DFT results

Ni7PtAl4 in Pm was studied in DFT (PBEsol), where its formation energy equals -0.58 eV per atom.
Sn$_{5}$Sr$_{3}$ in Cmcm, #63 was studied in DFT (LDA) (remark: doubtful: it includes the strain energy of another functional's geometry), where its formation energy equals -0.64 eV per atom.
Within DFT (PBEsol), sulfur on the tellurium site in ordered AgAlSe$_{1.5}$Te$_{0.5}$ in C2, #5 (1 out of 4) is found to have a substitution energy of -0.88 eV.
the InAgMg$_{2}$S$_{4}$(010) surface in Cm, #8 (10.1 Å thick film) was studied in DFT (PBEsol), where its electron affinity equals 4.30 eV.
Within r²SCAN+rVV10, boron on the silicon site in ZnCu$_{2}$SiS$_{4}$ in Pmn2$_{1}$, #31 (1 out of 4) is found to have a computed widest gap near the Fermi level of 1.923 eV and a computed gap between filled and empty levels of 0.000 eV. When undoped ZnCu2SiS4 (orthorhombic, wurtzite-derived, Pmn21) is measured, the band gap is 3.04 eV.
Within hybrid DFT (HSE06), the ZnGeN$_{2}$(110) surface in I$\bar{4}$2d, #122 (6.4 Å thick film) is found to have a surface energy of 1.85 J/m².
Within r²SCAN+SOC, the HfMgAs$_{2}$(11$\bar{2}$0) surface in R3m, #160 (3.8 Å thick film) (remark: doubtful: it includes the strain energy of another functional's geometry) is found to have a surface energy of 0.73 J/m².
A neutral vacant zinc site (next to 4 S) in ordered Cd$_{0.25}$Zn$_{0.75}$S$_{0.75}$Se$_{0.25}$ in P3m1, #156 (32-site supercell, all Δμ = 0 relative to the elemental phases) was studied in TM (remark: doubtful: it includes the strain energy of another functional's geometry), where its formation energy equals 3.60 eV.
Within r²SCAN+D3(BJ)-ATM, a neutral F interstitial in Li2BiSbTe4 in P2/m (32-atom cell) is found to have a computed widest gap near the Fermi level of 1.178 eV and a computed gap between filled and empty levels of 0.000 eV.
Within mBEEF, a neutral magnesium interstitial in GaIn$_{2}$Mg$_{5}$ in C2/m, #12 (supercell of 32 atoms) is found to have a density of states within about 0.4 eV of the Fermi level of 0.347 states/eV per atom.
Nb substituting for Mo in Mo6GaSi in Pm-3 (1 in 24) was studied in HISS, where its density of states within about 0.4 eV of the Fermi level equals 0.367 states/eV per atom.
N substituting for O (2-fold site) in SbTaO4 in Pnna (6.25% N) was studied in DFT (PBEsol) (remark: doubtful), where its computed widest gap near the Fermi level equals 2.114 eV. When undoped SbTaO4 (Pna21) is measured, the band gap is 3.7 eV (powder, diffuse reflectance).